Formula & Symmetry & Case & Method & Remark & Result & experiment \\
\hline
Ge3C & P3m1 & -2.4% uniaxial strain along [11-20] & PBE+D3 & - & theoretical band gap 0.0 eV & - \\
LaMgGa & P-6m2 & - & SevenNet-0 (machine-learned potential) & - & formation energy -0.4 eV per atom & - \\
Co5Ni2SiGe3 & P-6m2 & at 9 GPa & r²SCAN & - & density of states within about 0.4 eV of the Fermi level 0.620 states/eV per atom; spin polarisation near the Fermi level -26.70 %; largest spin moment on one atom 1.155 μB & - \\
HfMoN2 & #164 & -1.6% equibiaxial strain in (11-20) & SevenNet-l3i5 (machine-learned potential) & - & energy relative to the unstrained cell 8.432 meV/atom; mean in-plane stress, positive in tension -7.402 GPa & - \\
Zr3Ta2Si3 & #193 & - & MACE-MPA-0 (machine-learned potential) & - & elastic constant C44 63.47 GPa; Poisson's ratio (Hill average) 0.280; longitudinal speed of sound in a polycrystal 5.797 km/s; transverse speed of sound in a polycrystal 3.207 km/s; elastic Debye temperature 407.4 K & - \\
Sb2SeTe2 & - & two-dimensional (2D) nanosheet & LAK & - & theoretical band gap 0.9 eV & - \\
SnCo3O4 & P3m1 & - & GGA-PBEsol & - & density of states within about 0.2 eV of the Fermi level 0.861 states/eV per atom; spin polarisation near the Fermi level -31.38 %; largest spin moment on one atom 2.273 μB & - \\
Pb6OS5 & C2/m & - & SevenNet-0 (machine-learned potential) & without LO-TO splitting & highest zone-center phonon 267 cm⁻¹ & - \\
beta-NiMn & - & +2% equibiaxial strain in (001) & r²SCAN & - & volume 13 Å³ per atom & unstrained NiMn (Pm-3m): volume = 13.23 Å³/atom (diffraction) \\
Zr2Fe4SnC & #123 & - & GGA-PBE & doubtful & density of states within about 0.2 eV of the Fermi level 0.263 states/eV per atom & - \\
hexagonal Mg2Ni & - & -1.2% equibiaxial strain in (10-10) & GGA-PBEsol & - & volume 16 Å³ per atom & unstrained Mg2Ni (P6222): volume = 17.25 Å³/atom (diffraction) \\
Y2AgGa & P4/mmm & - & PET-OMat-S (machine-learned potential) & - & volume 24 Å³ per atom & - \\
GdN & #225 & -3% equibiaxial strain in (001) & GGA-PBEsol & - & volume 14 Å³ per atom & unstrained GdN (Fm-3m): volume = 15.62 Å³/atom (diffraction) \\
HfTaC2 & #123 & in the unit cell of VTaC2 & r²SCAN & - & density of states within about 0.2 eV of the Fermi level 0.228 states/eV per atom; mean Fermi velocity 9.060 10⁵ m/s & - \\
T′-La2CuO4 & - & at 2 GPa & LDA+U & doubtful & density of states within about 0.2 eV of the Fermi level 0.156 states/eV per atom & - \\
Nb2W2SSe7 & P3m1 & - & PBE+D3(BJ) & - & theoretical band gap 0.0 eV & - \\
Pd5CoGeSi2 & #38 & - & BLYP & - & formation energy -0.4 eV per atom & - \\
NaLiMn4S8 & F-43m & at 15 GPa & GGA-PBEsol & - & lattice constant a 9.431 Å; density 4.008 g/cm³; mean distance to the nearest neighbour 2.218 Å; shortest distance from S to its first shell of neighbours 2.177 Å; longest distance from S to its first shell of neighbours 2.310 Å; change in volume -13.56 % & - \\
rock salt TiC & - & - & GGA-PBE & - & lattice constant a 4.336 Å; density 4.880 g/cm³; mean distance to the nearest neighbour 2.168 Å & a = 4.3 Å (rock-salt), density = 4.94 g/cm³ (theoretical density) \\
B3Al2NP4 & Cm & - & PET-OMAD-S (machine-learned potential) & - & shear modulus (Hill average) 25.55 GPa; Young's modulus (Hill average) 70.59 GPa; Poisson's ratio (Hill average) 0.381; longitudinal speed of sound in a polycrystal 7.392 km/s; transverse speed of sound in a polycrystal 3.237 km/s; elastic Debye temperature 438.6 K & - \\
Na4LiBr5 & #139 & - & PET-MAD-S 1.6 (machine-learned potential) & - & formation energy -1.9 eV per atom & - \\
LaInO3 & #167 & ε_[0001] = +1%, uniaxial & GGA-PBEsol & - & mean transverse strain -0.224 % & - \\
Sn3Si & P-4m2 & -0.8% uniaxial strain along [110] & MS2 & - & energy relative to the unstrained cell 0.350 meV/atom; uniaxial stress, positive in tension -0.443 GPa & - \\
BiAlPAs & #160 & in the unit cell of InAlPAs & GGA-PBEsol & - & density of states within about 0.2 eV of the Fermi level 0.311 states/eV per atom & - \\
ZrTa2 & #139 & ε_[001] = -1.5%, uniaxial & EAM (force field) & - & volume 19 Å³ per atom & - \\
TaNbN & #129 & - & GGA-PBE & - & bulk modulus 255 GPa & - \\
RuIrNi2Al5 & Pmm2 & - & PET-OMat-S (machine-learned potential) & - & lowest optical phonon at the zone centre (negative if imaginary) -143.1 cm⁻¹ & - \\
HfMoCN & #156 & - & GGA-PBEsol & - & lattice constant a 2.969 Å; lattice constant c 5.729 Å; density 11.40 g/cm³; mean distance to the nearest neighbour 2.198 Å & - \\
CaLaAuSi3 & Amm2 & -2.25% biaxial strain in the (001) plane & GGA-PBE & - & density of states within about 0.4 eV of the Fermi level 0.427 states/eV per atom & - \\
K3MoF6 & #225 & at 10 GPa & GGA-PBEsol & - & lattice constant a 8.494 Å; density 3.546 g/cm³; mean distance to the nearest neighbour 2.216 Å; shortest distance from F to its first shell of neighbours 1.983 Å; longest distance from F to its first shell of neighbours 1.983 Å; change in volume -15.20 % & K3MoF6 ((NH4)3FeF6 type, Fm-3m) at ambient pressure: a = 8.784 Å (single crystal, X-ray diffraction), density = 3.23 g/cm³ \\
CoPdSi2 & #4 & ε_[100] = -2.4%, uniaxial & GGA-PBEsol & - & lattice constant a 4.490 Å; lattice constant b 4.652 Å; lattice constant c 4.671 Å; density 7.545 g/cm³; mean distance to the nearest neighbour 2.378 Å; shortest distance from Co to its first shell of neighbours 2.349 Å & - \\
In3Al2GaSe6 & - & two-dimensional (2D) nanosheet, uniaxial strain ε_xx = +0.75%, x ∥ shortest lattice vector & LDA & - & theoretical band gap 1.4 eV & - \\